First-principles data

Calculations on B₈N₇P (Cm, No. 8) with GGA-PBE yield a formation energy of -0.87 eV/atom.
With GGA-PBE, we obtain for SnBaSO₆ (F4̄3m, No. 216) a density of 5.584 g/cm³, a mean distance to the nearest neighbour of 1.881 Å, a lattice constant a of 7.702 Å and a mean distance from the Sn site to its 6 nearest neighbours of 2.126 Å.
Calculations on Ru₂ScY₄Mg (R3̄m, No. 166) with optB88-vdW (remark: doubtful: it includes the strain energy of another functional's geometry) yield a formation energy of -0.16 eV/atom.
Calculations on TiWS₄ (Imma, No. 74) (under an applied pressure of 10 GPa) with r²SCAN yield a volume of 16.6 Å³/atom.
With r2SCAN+rVV10, we obtain for SnZr2SiO8 (Cmm2) a hole mass (harmonic mean over directions) of 2.009 m_e.
With PET-OMat-S (machine-learned potential), we obtain for PdNiGeSi (Pm) (-2% uniaxial strain along [100]) a volume of 14.4 Å³/atom.
Calculations on β-Mg₃As₂ with PET-OMAD-S (machine-learned potential) (remark: without LO-TO splitting) yield a highest zone-center phonon frequency of 284 cm-1.
With GGA-PBEsol, we obtain for InScBN₃ (P3̄m1, No. 164) a theoretical band gap of 0.00 eV.
Calculations on In₂ZnP₂I₂ (R3m, No. 160) with r²SCAN (remark: doubtful: it includes the strain energy of another functional's geometry) yield a formation energy of -0.26 eV/atom.
Calculations on marcasite-type RuP₂ with MACE-MPA-0+D3(BJ) (machine-learned potential) (remark: without LO-TO splitting) yield a highest zone-center phonon frequency of 444 cm-1.
With MACE-MPA-0 (machine-learned potential), we obtain for HgSnSTe (R3m) a lowest optical phonon at the zone centre (negative if imaginary) of 43.63 cm⁻¹.
Calculations on cubic BaZrO3 (Pm-3m) (started as Pm-3m) with rigid-ion Morse (force field) yield a volume of 14.8 Å³/atom. As measured, BaZrO3 (Pm-3m) has a volume of 14.73 Å³/atom (diffraction).
Calculations on AlGa₂Sc₃N₆ (Cm, No. 8) (under an applied pressure of 4 GPa) with HSEsol yield a theoretical smallest direct gap of 3.244 eV.
With rev-vdW-DF2, we obtain for PbGe₂C (P3m1, No. 156) (-2% equibiaxial strain in (0001)) (remark: doubtful) an energy relative to the unstrained cell of 10.45 meV/atom.
With GGA-PBEsol, we obtain for a two-dimensional crystal of GeSnSe₄ an ionization energy of 5.73 eV.
With GGA-PBE, we obtain for Fe₂ScYO₆ (P3̄m1, No. 164) a formation energy of -2.33 eV/atom.
Calculations on TiSiC₂ (P3m1, No. 156) (+2% biaxial strain in (0001), no Poisson relaxation) with PBE0 yield a theoretical band gap of 2.40 eV.
With HSE, we obtain for Zn2NCl (P3m1) (+2% biaxial strain in the (0001) plane) a theoretical band gap of 1.16 eV. As measured, unstrained Zn2NCl (Pna21) has a band gap of 3.21 eV.
With SevenNet-l3i5 (machine-learned potential), we obtain for V₂NiMnO₇ (C2, No. 5) (remark: not the ground state; without LO-TO splitting) a highest zone-center phonon frequency of 841 cm-1.
With GGA-PBEsol, we obtain for Zn₃Mg₄O₇ (R3̄m, No. 166) (uniaxially strained by +3% along [11̄00], zero transverse strain) a hole mass (harmonic mean over directions) of 1.249 m_e, an energy relative to the unstrained cell of 7.558 meV/atom and a uniaxial stress, positive in tension of 8.659 GPa.
Calculations on NiNa₂Cl₄ (I4₁/amd, No. 141) (+4.5% equibiaxial strain in (001)) with GGA-PBEsol yield a net magnetic moment of 0.29 μB/atom.
Calculations on WHfO₅ (Pmma, No. 51) with GGA-PBEsol (remark: doubtful: the gap is so narrow that the bands may be crossed or inverted) yield a theoretical smallest direct gap of 0.144 eV.
With MACE-MPA-0 (machine-learned potential), we obtain for Fe5Ni2 (C2/m) a volume of 11.6 Å³/atom.
With GGA-PBE, we obtain for NbTaP₂ (Imm2, No. 44) (-1% [100] uniaxial strain) a longest distance from Nb to its first shell of neighbours of 2.540 Å and a mean transverse strain of 0.339 %.
With vdW-DF-cx, we obtain for In₅N₂P₃ (Imm2, No. 44) (uniaxially strained by -2.25% along [100], zero transverse strain) a theoretical band gap of 0.00 eV.
With PET-OMat-S (machine-learned potential), we obtain for Ni₂Pd (P3̄m1, No. 164) (-1% [0001] uniaxial strain) a volume of 12.4 Å³/atom.
Calculations on a two-dimensional crystal of Sn₃S₂Te₃Se with HSE yield a theoretical smallest direct gap of 1.201 eV.
With SCAN, we obtain for zincblende CdTe (-0.5% [001] uniaxial strain) an energy relative to the unstrained cell of 0.098 meV/atom and a uniaxial stress, positive in tension of -0.125 GPa.
With PBE+U, we obtain for OsGdEr₂Ge₃ (Cmcm, No. 63) a volume of 20.9 Å³/atom.
Calculations on CdZn₄S₅ (I4̄m2, No. 119) with SevenNet-0 (machine-learned potential) yield a volume of 21.3 Å³/atom.
With GGA-PBEsol, we obtain for a two-dimensional crystal of BiSb₃Se₄Te₂ (in-plane ε_xx = ε_yy = +0.8%) a theoretical smallest direct gap of 1.030 eV.
With LDA, we obtain for WMoSe4 (P-6m2) (-1.5% uniaxial strain along [0001]) a volume of 19.1 Å³/atom.